According to DFT-LDA, zincblende beryllium selenide has an average volume per atom of 16 Å³ per atom. At the HSE06 hybrid DFT level, ordered Mg0.5Hg0.5Se (space group No. 156) (constrained to the MgHgS2 lattice) (remark: without LO-TO splitting) shows a highest optical phonon frequency at Γ of 347 cm^-1. According to DFT (PBEsol), HfZr2GeO8 (space group No. 35) has a static dielectric constant κ of 46. According to PET-MAD-S 1.6 (machine-learned potential), ordered Ba0.75Sr0.25GaSi (space group No. 187) has a frequency of the lowest Γ-point optical mode (negative values denote imaginary frequencies) of -44.09 cm^-1. At the MACE-MPA-0 (machine-learned potential) level, ordered Hg0.2Zn0.8S0.2Se0.8 (space group No. 160) ((10-10)-plane biaxial strain: +1%) (remark: without LO-TO splitting) shows a highest optical phonon frequency at Γ of 288 cm^-1. At the r2SCAN+D3(BJ) level, ordered In0.5Ga0.5At3 (space group No. 5) shows a ΔHf of -0.6 eV/atom. According to r2SCAN meta-GGA, La2PAs (space group R-3m) (remark: doubtful: the gap is so narrow that the bands may be crossed or inverted) has a theoretical direct band gap of 0.370 eV. At the HSE06+D3 level, HgAlSI (space group No. 156) shows an average volume per atom of 31 Å³ per atom. According to vdW-DF, rhombohedral KNbO3 (space group R3m) (+1% biaxial strain in the (10-10) plane) has a theoretical energy band gap of 2.2 eV. At the DFT-LDA level, ScPd2Ag (space group No. 123) shows a theoretical energy band gap of 0.0 eV. According to r2SCAN meta-GGA, Pb6Se3S2 (space group C2/m) has a highest Γ-point phonon frequency of the simulation cell of 194.8 cm^-1 and a mixing energy relative to Pb6S5 and Pb6Se5 in the C2/m structure of 7.074 meV per atom. According to GAM, Hf2PtS2Se4 (space group No. 156) (remark: doubtful: it includes the strain energy of another functional's geometry) has a ΔHf of -0.6 eV/atom. According to PET-OMat-S (machine-learned potential), ordered ZnS0.25Se0.25Te0.5 (space group No. 8) (+1.5% uniaxial deformation along [010]) has an average volume per atom of 26 Å³ per atom. At the r2SCAN meta-GGA level, ScRhAu2 (space group No. 123) (+3% uniaxial deformation along [110]) (remark: without LO-TO splitting) shows a highest optical phonon frequency at Γ of 223 cm^-1. According to TM, CaCo2Ge2 (space group No. 139) has a ΔHf of -0.5 eV/atom. At the DSH level, baddeleyite-type NbNO (+1.5% (010) biaxial strain, out-of-plane dimension fixed) shows a theoretical energy band gap of 3.0 eV. When NbNO (P21/c) is measured, the band gap is 2.1 eV (film). At the HISS level, B2AsN (space group No. 115) ((001)-plane biaxial strain: +1%) shows a theoretical energy band gap of 1.2 eV. According to HSEsol, HfTaWMo (space group No. 47) has a theoretical energy band gap of 0.0 eV. According to HSE06 hybrid DFT, In2Al3As3Sb2 (space group R3m) has an average volume per atom of 27 Å³ per atom. According to r2SCAN meta-GGA, fluorite-type lanthanum dihydride (space group No. 225) (+3% (110) biaxial strain, out-of-plane dimension fixed) has a resistivity ρ at 300 K of 26 μΩ cm. As measured, unstrained LaH2 (Fm-3m) has a resistivity of 30 μΩ cm (295 K). At the BEEF-vdW level, Rb2AuCl (space group No. 123) shows a bulk modulus B0 of 13 GPa. At the AM05 level, BaCo2C2 (space group No. 139) (remark: without LO-TO splitting) shows a highest optical phonon frequency at Γ of 623 cm^-1. According to PET-OMAD-S (machine-learned potential), SrMgCu2Zn2 (space group No. 164) has a shear modulus (VRH average) of 27.61 GPa, an isotropic Young's modulus in the Voigt–Reuss–Hill (VRH) scheme of 70.73 GPa, a C11 of 112.7 GPa, a C12 of 45.70 GPa, a C13 of 26.99 GPa and a C33 of 75.11 GPa. At the DFT (PBEsol) level, ordered Mg0.2Hg0.2Zn0.6S (space group No. 160) (remark: doubtful) shows a relative permittivity εr (electronic contribution, averaged over directions) of 6.353 and a n∞ (orientational average) of 2.521. At the DFT (PBEsol) level, HfTi4MoN6 (space group P4/mmm) shows a C33 of 636.3 GPa, a C44 of 123.2 GPa, a Poisson's ratio (Hill) of 0.268, a polycrystalline longitudinal sound velocity of 8.157 km/s, an isotropic aggregate VS of 4.590 km/s and a ΘD (elastic) of 710.3 K. At the r2SCAN meta-GGA level, Ta3W3Li4 (space group No. 38) shows a mass per unit volume of 11.11 g/cm³, an average nearest-neighbor distance of 2.725 Å, a lattice parameter a of 4.656 Å, a b of 4.659 Å, a lattice constant c of 15.46 Å and a mean separation ⟨d⟩ between tantalum and its 8 closest neighbors of 2.753 Å. According to PET-OMAD-S+D3(BJ) (machine-learned potential), NaLiAl2Se4 (space group I-4) (remark: doubtful: it relaxed to a cell whose proportions differ from the given one's by over 8%) has a C11 of 70.33 GPa, a C12 of 29.55 GPa, a C13 of 32.39 GPa, a C33 of 25.66 GPa and a C44 of 17.93 GPa. According to vdW-DF2, GaAl3N3P (space group Amm2) has a ΔHf of -0.9 eV/atom. At the r2SCAN+SOC level, HfPt2 (space group No. 63) shows an average volume per atom of 17 Å³ per atom. According to r2SCAN meta-GGA, AgBiW2O8 (space group I-4) has a static dielectric constant κ of 39. According to DFT-LDA, TaVAu10 (space group Imm2) (remark: not the ground state) has a net spin moment of 0.1 μB/atom. At the PET-OMat-S (machine-learned potential) level, LaAgSb2 (space group P4/nmm) (remark: without LO-TO splitting) shows a highest optical phonon frequency at Γ of 144 cm^-1. When it is measured, the highest zone-centre phonon is 151 cm⁻¹ (single crystal, 295 K, Raman).